Calculations on Cu3Se2 (P4mm) with PET-OMat-S (machine-learned potential) yield a volume of 17.0 Å³/atom. Measurements on Cu3Se2 (P-421m) find a volume of 17.54 Å³/atom (diffraction).

Calculations on ordered PdSi0.5Ge0.5 (Pmc2_1, #26) (superlattice period 1 + 1) with rVV10 yield a density of states within about 0.4 eV of the Fermi level of 0.271 states/eV per atom.

Calculations on Li2AgBi intermetallic (F-43m, #216) with PET-OMAD-S (machine-learned potential) yield a volume of 19.0 Å³/atom. In the lab, it shows a volume of 19.10 Å³/atom (diffraction).

Calculations on MgCuCo2N (P4/mmm) (2 + 2 superlattice) with PBE (remark: doubtful: the cell may not be fully relaxed) yield a mean distance to the nearest neighbour of 2.062 Å, a mean distance from Cu to its 2 nearest neighbours of 2.052 Å and a mean distance from Mg to its 2 nearest neighbours of 2.053 Å.